DFT results

HSE06 hybrid DFT run on Ni1 O6 Sn1 Te1 (No. 163) (remark: the magnetic order is undecided) finished: magnetization M = 0.00 μ_B/atom
DD-r2SCANH with spin-orbit coupling run on Li2SnTeO6 (Pnn2) finished: excess of the smallest direct bandgap over the fundamental bandgap at the DD-r2SCANH level = 0.00 eV
DFT (PBEsol) run on MgSiO3 (magnesium metasilicate) (No. 12) finished: mean atomic volume = 10.0 A^3/atom [experiment: MgSiO3 (Pbca): volume 10.42 Å³/atom (diffraction)]
r2SCAN+rVV10 run on BiCu3Ni4O12 (Im-3) finished: bulk modulus = 227 GPa